Simulation summary

DFT-PBEsol predicts that zinc blende gallium phosphide (F$\bar{4}$3m) has a highest zone-center phonon frequency of the computed cell of 359.5 1/cm.

DFT-PBEsol gives rock-salt TiC (Fm-3m) a highest zone-center phonon frequency of the computed cell of 597.5 1/cm, a ν$_{H}$ of 0.216, a polycrystalline P-wave velocity of 10.13 km s⁻¹, a shear sound speed (polycrystalline) of 6.093 km s⁻¹ and an elastic Debye temperature θ$_{D}$ of 934.3 K. Experiment gives it a Poisson's ratio of 0.19, a longitudinal speed of sound of 10.09 km/s (ceramic, 96% dense, pulse-echo ultrasonic), a transverse speed of sound of 6.1 km/s (ceramic, 96% dense, pulse-echo ultrasonic) and a Debye temperature of 845 K (calorimetric, per gram-atom of alloy, low-temperature heat capacity).

DFT-PBEsol predicts that zinc blende ZnO has a highest zone-center phonon frequency of the computed cell of 529.1 1/cm.

DFT-PBEsol gives Zn$_{2}$Li$_{2}$PN (P$\bar{4}$m2) a highest zone-center phonon frequency of the computed cell of 493.5 1/cm.

DFT-PBEsol predicts that GaBP$_{2}$ (P$\bar{4}$m2) has a highest zone-center phonon frequency of the computed cell of 675.3 1/cm.

DFT-PBEsol gives bct tin (I4/mmm) a highest zone-center phonon frequency of the computed cell of 109.5 1/cm.

PET-OMAD-S (machine-learned potential) predicts that PbSn$_{3}$O$_{8}$ (Immm) has a highest zone-center phonon frequency of the computed cell of 696.2 1/cm.

DFT-PBE predicts that sodium hydride (Fm$\bar{3}$m) has a highest zone-center phonon frequency of the computed cell of 839.5 1/cm, a ν$_{H}$ of 0.175, a polycrystalline P-wave velocity of 5.901 km s⁻¹, a shear sound speed (polycrystalline) of 3.702 km s⁻¹ and an elastic Debye temperature θ$_{D}$ of 501.9 K.

DFT-PBEsol predicts that In$_{3}$AlP$_{4}$ (P$\bar{4}$3m) has a highest zone-center phonon frequency of the computed cell of 393.4 1/cm and a mixing energy relative to InP and AlP in the F$\bar{4}$3m structure of 7.602 meV atom⁻¹.

DFT-PBEsol predicts that rock salt calcium oxide has a highest zone-center phonon frequency of the computed cell of 385.8 1/cm.